monoclinic Ag2HfS2Se [C2/m, no. 12] by PET-OMat-S (machine-learned potential) -> volume per atom 23.7 Å³ per atom
orthorhombic ordered Ga0.8Al0.2As0.6Sb0.4 [Imm2, no. 44], +1.5% (100) biaxial strain by MS-PBEl (remark: doubtful: the gap is so narrow that the bands may be crossed or inverted) -> computed smallest direct gap 0.133 eV
alpha-AgAlO2 by TASK -> computed smallest direct gap 4.005 eV
rhombohedral Zr4Ir2Co [R-3m, no. 166] by PBEsol -> magnetic moment per atom 0.13 Bohr magnetons per atom
Ge4TeF6 [R3] by GLLB-SC -> computed smallest direct gap 2.398 eV
Sn3N4 [Pnma] by HSEsol+SOC -> volume per atom 12.3 Å³ per atom
monoclinic TaTiSi4 [P2/c, no. 13], +1.5% (100) biaxial strain by r²SCAN -> unit-cell parameter a 4.784 Å, lattice constant b 8.417 Å, unit-cell edge length c 4.991 Å, calculated density 6.502 g/cm^3, average nearest-neighbour interatomic distance 2.548 Å, minimum distance from Ta to its nearest neighbors 2.595 Å
rhombohedral Al3B4N6As [R3m, no. 160] by PET-MAD-S 1.6 (machine-learned potential) -> volume per atom 8.9 Å³ per atom
monoclinic Ag2BiAlSe4 [C2/m, no. 12] by HSE06 -> computed smallest direct gap 1.527 eV
K2NiF4-type La2NiO4, -1% (001) biaxial strain by r²SCAN -> volume per atom 13.3 Å³ per atom; vs experiment: unstrained La2NiO4 (I4/mmm): volume = 13.52 Å³/atom (diffraction)
GaAl4As2Sb3 [I-4m2] by HSE06 -> enthalpy of formation -0.36 eV/atom
Rb2MgMnF6 [Fm-3m], spins ferromagnetic by r²SCAN -> volume per atom 14.2 Å³ per atom
tetragonal Al2Ni [I4/mcm, no. 140] by HSE06 -> density of states within about 0.4 eV of the Fermi energy 0.300 states/eV per atom
tetragonal LaGdBiO2 [P4/mmm, no. 123] by PBEsol -> enthalpy of formation -2.74 eV/atom
orthorhombic ScBN2 [Pmma, no. 51], in the AlBN2 lattice by rev-vdW-DF2 -> density of states within about 0.2 eV of the Fermi energy 0.178 states/eV per atom
tetragonal FePt2Zn [P4/mmm, no. 123], under biaxial strain of +2.4% in the (001) plane, other dimensions fixed by PBEsol -> density of states within about 0.2 eV of the Fermi energy 0.488 states/eV per atom, mean Fermi speed 5.309 10⁵ m/s, spin polarisation near the Fermi level -44.55 %, maximum atom-resolved spin moment 3.038 Bohr magnetons, orbital contribution to the magnetic moment of the most magnetic element 0.067 Bohr magnetons, E(ε) − E(0) 21.78 meV per atom
orthorhombic GaB3N4 [Imm2, no. 44], under 6 GPa by PET-OMAD-S+D3(BJ) (machine-learned potential) -> volume per atom 9.1 Å³ per atom
hexagonal SrCuPb [P63/mmc, no. 194] by PET-OMAD-S (machine-learned potential) (remark: doubtful: it relaxed to a cell whose proportions differ from the given one's by over 8%) -> enthalpy of formation -0.25 eV/atom
triclinic C5H4N2O3S2 [P-1, no. 2], under biaxial strain of -3.6% in the (001) plane, other dimensions fixed by r²SCAN -> effective mass of electrons 2.09 m_0
cubic Sr2HfPtO6 [Fm-3m, no. 225], under 10 GPa by vdW-DF-C09 -> volume per atom 12.3 Å³ per atom
AlB2-type CrB2 [P6/mmm], -1% uniaxial strain along [0001] by PBEsol -> volume per atom 7.4 Å³ per atom; vs experiment: unstrained CrB2 (P6/mmm): volume = 7.82 Å³/atom (diffraction)
Mg6Te5Se [C2/m], -3.6% uniaxial strain along [010] by PBEsol (remark: doubtful: the gap is so narrow that the bands may be inverted) -> effective mass of electrons 0.23 m_0
Ba2Pt3AgSn4 [P-4m2] by MS-PBEl -> enthalpy of formation -0.75 eV/atom
monoclinic CuInW2Se8 [C2/c, no. 15] by HSE06 -> computed bandgap energy 0.00 eV